DFT results

wurtzite AlN with Sr on 12.5% of the cation sites and Zr on 12.5% of the cation sites, stress-free, one quasi-random Al36Sr6Zr6N48 cell
functional: DFT (PBEsol)
remark: not checked against measurements
lattice parameter a: 3.281 Å
cell parameter c: 5.162 Å

perovskite-type LaScO3, (111) film at 0% biaxial strain, space group Pnma, pseudocubic axes a ≤ b ≤ c
functional: DFT (PBEsol)
remark: not checked against measurements; functionals give different space groups
lattice parameter a: 4.009 Å
unit-cell edge length b: 4.044 Å
unit-cell edge length c: 4.044 Å
cell volume per formula unit: 65.55 Å3
avg. ∠M–X–M (X = anion linking MX₆ octahedra): 148.0 deg
maximum lattice angle deviation from 90°: 0.5 deg

layered hexagonal GaN co-doped with 25 cat% Zn and 25 cat% Zr, held flat, stress-free, Ga24Zn12Zr12N48 SQS supercell, one configuration
functional: r2SCAN meta-GGA
remark: not checked against measurements
lattice parameter a: 3.450 Å
cell parameter c: 4.716 Å

zinc blende ZnO with Be on 25% of the cation sites, stress-free, one quasi-random Zn36Be12O48 cell
functional: DFT-LDA
remark: not checked against measurements
lattice parameter a: 4.300 Å

Al-substituted anatase TiO2 with 2 Al on the Ti sublattice and 1 vacancy on the O sublattice per 16 f.u., single quasirandom supercell with P1 symmetry at zero stress, a ≤ b along the ideal anatase axes
functional: DFT (PBEsol)
remark: not checked against measurements
lattice parameter a: 3.732 Å
unit-cell edge length b: 3.778 Å
unit-cell edge length c: 9.571 Å
cell volume per formula unit: 33.74 Å3
maximum lattice angle deviation from 90°: 0.4 deg

wurtzite-type AlN with antimony substituted on 16.7% of the cation sites, stress-free, Al40Sb8N48 SQS supercell, one configuration
functional: DFT (PBEsol)
remark: not checked against measurements
lattice parameter a: 3.193 Å
cell parameter c: 5.140 Å

180° domain wall on the (10-10) plane in wurtzite Al0.750Sc0.250N, IDB* zigzag inversion boundary, a single random decoration of 216 lattice sites
functional: r2SCAN+rVV10
cell length a (monodomain): 3.222 Å
c (single domain): 4.993 Å

polar orthorhombic Hf0.5Zr0.5O2 (space group 29) with cation-site La at 12.5% and compensating O vacancies on 3.12% of the O sublattice, film orientation (001), +2% biaxial strain, Hf14Zr14La4O62 simulation cell, one quasi-random structure
functional: r2SCAN meta-GGA
remark: not checked against measurements; the polar phase is strongly distorted
lattice parameter a: 5.414 Å
cell parameter b: 5.228 Å
cell parameter c: 5.112 Å

wurtzite GaN with La on 33.3% of the cation sites, (0001) film at +2% biaxial strain, one quasi-random Ga32La16N48 cell
functional: r2SCAN meta-GGA
remark: not checked against measurements
lattice parameter a: 3.514 Å
cell parameter c: 5.431 Å

PtGe2 (platinum digermanide) (Pnnm, #58), unit cell chosen so that c < a < b
functional: r2SCAN meta-GGA
lattice parameter a: 5.761 Å
cell parameter along the b axis: 6.227 Å
cell parameter along the c axis: 2.964 Å
measured: a = 5.779, b = 6.197, c = 2.914 Å (diffraction, on the paper's own axes)

rutile-type TiO2 with 2 substitutional Ga on the Ti sublattice and 1 vacancy on the O sublattice per 8-formula-unit cell, (001) film at a biaxial strain of +2%, lowest-energy atomic arrangement found, space group P1, ideal rutile basis with a ≤ b
functional: DFT-LDA
remark: not checked against measurements
lattice parameter a: 4.641 Å
unit-cell edge length b: 4.641 Å
unit-cell edge length c: 2.907 Å
cell volume per formula unit: 31.30 Å3
maximum lattice angle deviation from 90°: 1.8 deg

polar orthorhombic HfO2 (space group 29) with cation-site La at 6.25% and compensating O vacancies on 1.56% of the O sublattice, film orientation (001), -1% biaxial strain, Hf30La2O63 simulation cell, one quasi-random structure
functional: r2SCAN+rVV10
remark: not checked against measurements
lattice parameter a: 5.211 Å
cell parameter b: 4.993 Å
cell parameter c: 5.124 Å

TiO2 (anatase, 8 f.u.) with Sc on 1 of the Ti sites and 1 H in interstitial positions, lowest-energy configuration found, zero stress, space group Cm, ideal anatase axes with a ≤ b
functional: DFT-LDA
remark: not checked against measurements
lattice parameter a: 3.756 Å
unit-cell edge length b: 3.769 Å
unit-cell edge length c: 9.594 Å
cell volume per formula unit: 33.95 Å3
maximum lattice angle deviation from 90°: 0.1 deg

Y2CoGa8 (P4/mmm, #123)
functional: r2SCAN meta-GGA
lattice parameter a: 4.204 Å
cell parameter along the c axis: 11.027 Å
measured: a = 4.226, c = 11.04 Å (Ho2CoGa8 type)

wz-AlN:Zn,Hf with 8.33% Zn and 8.33% Hf as percentages of all cation sites, film orientation (0001), -1% biaxial strain, Al40Zn4Hf4N48 simulation cell, one quasi-random structure
functional: DFT-LDA
remark: not checked against measurements
lattice parameter a: 3.112 Å
cell parameter c: 5.008 Å

LiPt2 (Fd-3m, #227)
functional: r2SCAN meta-GGA
lattice parameter a: 7.380 Å
measured: a = 7.6 Å (diffraction)